{"formula": "Hf4ZnInC2", "sg": "P-6m2", "case": "(11-20) surface, 8.2 Å film", "xc": "HSE03", "theoretical VBM–CBM gap [eV]": 0.00}
{"formula": "Ti2Rh", "sg": "I4/mmm", "case": "(110) surface, 6.4 Å film", "experiment": "bulk Ti2Rh (phase not stated): band gap 0 eV (a metal, no gap)", "xc": "HISS", "theoretical VBM–CBM gap [eV]": 0.00}
{"formula": "CdZnSeTe", "sg": "Cc", "xc": "HISS", "theoretical VBM–CBM gap [eV]": 2.05}
{"formula": "CoRuCuAl3", "sg": "I4/mmm, #139", "xc": "r²SCAN", "theoretical VBM–CBM gap [eV]": 0.00}
{"formula": "HgZn2Se3", "sg": "Cc, #9", "xc": "HSE03", "theoretical VBM–CBM gap [eV]": 1.20}
{"formula": "Ba2Sr2Ca3", "sg": "P-1, #2", "case": "(100)-oriented surface, 7.7 Å thick layer", "xc": "r2SCAN+SOC", "theoretical VBM–CBM gap [eV]": 0.00}
{"formula": "ordered InAs0.5Sb0.5", "sg": "P4/nmm, #129", "case": "(100)-oriented surface, 5.7 Å thick layer", "experiment": "InAs0.5Sb0.5 (alloy, zinc blende, F-43m): band gap 0.11 eV (film, 5 K, magneto-infrared transmission)", "xc": "HSE", "theoretical VBM–CBM gap [eV]": 0.00}
{"formula": "Rb2ZrBr6", "sg": "Fm-3m, #225", "case": "(111)-oriented surface, 12.3 Å thick layer", "xc": "GW (G₀W₀@r2SCAN)", "theoretical VBM–CBM gap [eV]": 5.75}